compound, space group, case, functional, remark, result, observed
In4GeTe4, Pa-3, -, r²SCAN+rVV10, -, density 5.94 g/cm³; energy above competing phases 50 meV/atom; cohesive energy 3.08 eV/atom, -
Ag2BiBr2F3, "P-1, triclinic", (012)-oriented surface, r2SCAN, -, surface energy 0.19 J/m2, -
pyrochlore Gd2Zr2O7, -, -, HSE06, -, computed least direct gap 4.70 eV, -
CaO, "Cmcm, orthorhombic", (110)-oriented surface, r2SCAN, -, surface energy 0.90 J/m2, "CaO (Fm-3m): mean surface energy 1.31 J/m² (298 K, surface enthalpy)"
BaGe4O9, "P-6c2, hexagonal", -, HSE06, -, computed least direct gap 5.05 eV; computed band gap with spin-orbit coupling 4.92 eV, -
WMo2C3, "R32, rhombohedral", -, r2SCAN, -, net moment 0.00 μB/atom, -
fluorite CaF2, -, -, HSE06, -, computed least direct gap 9.72 eV, smallest direct gap 12.1 eV (far-UV reflectance)
Ba35BeO36, "P3m1, trigonal", -, r²SCAN0, -, volume 20.2 Å³/atom, -
La2SnO5, "Pnma, orthorhombic", -, HSE06, -, energy of formation -2.88 eV/atom, -
BaCuSF, "P4/nmm, tetragonal", -, r2SCAN, -, shear modulus 31 GPa; Young's modulus 79 GPa, -
HfSb2O5, Pbcn, (111) surface, r2SCAN, -, ionization energy 5.21 eV, -
BiAsS4, "P2_1, monoclinic", (011)-oriented surface, r²SCAN+rVV10, -, surface energy 0.22 J/m2, -
LaCuGe, "P-6m2, hexagonal", -, r2SCAN, -, density 6.91 g/cm³; energy above competing phases 23 meV/atom; cohesive energy 4.62 eV/atom; states at Fermi level 0.45 per eV per atom, -
Pb2AlNbO6, "Fm-3m, cubic", -, r2SCAN, with spin-orbit coupling, energy above competing phases 55 meV/atom, -
GdYBi22Cu8O48, C2, -, r²SCAN+U, -, density 8.63 g/cm³; energy above competing phases 75 meV/atom, -
Ag2ZnSnS4, "Pm, monoclinic", -, r²SCAN+rVV10, -, energy of formation -0.42 eV/atom, -
LiAl5Sb4Te2, "C2, monoclinic", (021)-oriented surface, r²SCAN+rVV10, -, surface energy 0.64 J/m2, -
Tl3Ba7F23, P-3, -, r2SCAN, -, net moment 0.00 μB/atom, -
Bi5Ir3Mo12O48, P1, -, HSE06, -, computed least direct gap 3.03 eV, -
MgMoO4, R-3, (0001) surface, "HSE06, as a correction to r²SCAN+rVV10", -, ionisation energy by HSE06 10.02 eV; electron affinity by HSE06 at the most stable face 4.75 eV, -
La5Sm3O12, P3m1, -, HSE06, -, energy of formation -3.51 eV/atom, -
LiLuMg6, "P-43m, cubic", -, r2SCAN, -, shear modulus 16 GPa; Young's modulus 42 GPa, -
TaPt2, "Immm, orthorhombic", (015)-oriented surface, r2SCAN, -, surface energy 2.52 J/m2, -
Y2HfN3, "P-3m1, trigonal", -, r2SCAN, -, volume 13.4 Å³/atom, -
RaBa16Bi7In7UO48, "P1, triclinic", -, r²SCANh, -, energy of formation -2.25 eV/atom, -
TlCoO2(OH)2, "Pc, monoclinic", -, r²SCAN+rVV10, -, net moment 0.00 μB/atom, -
V16Cd8C11, R-3m, (0001) surface, the study of adsorption in HSE06+D4 (starting from r²SCAN's structures), -, adsorption energy of O by HSE06+D4 1.79 eV, -
FeB3, "P6_3/mmc, hexagonal", -, r2SCAN, -, density 4.85 g/cm³; energy above competing phases 54 meV/atom; cohesive energy 5.89 eV/atom; states at Fermi level 0.43 per eV per atom, -
Li31MnO8SCl15, "P4mm, tetragonal", -, PBE0, -, volume 13.3 Å³/atom, -
SrLaYScO5Cl, "P4/nmm, tetragonal", -, r²SCAN+rVV10, -, net moment 0.00 μB/atom, -
Ca9W2O9, "P4/nmm, tetragonal", -, r2SCAN, -, energy of formation -2.84 eV/atom, -
PbZr2GeO8, "I-42m, tetragonal", -, "the study of doping limits (r²SCAN, against HSE06's band edges)", -, p-type doping limit above the valence-band top 1.36 eV; n-type doping limit below the conduction-band bottom -0.56 eV, -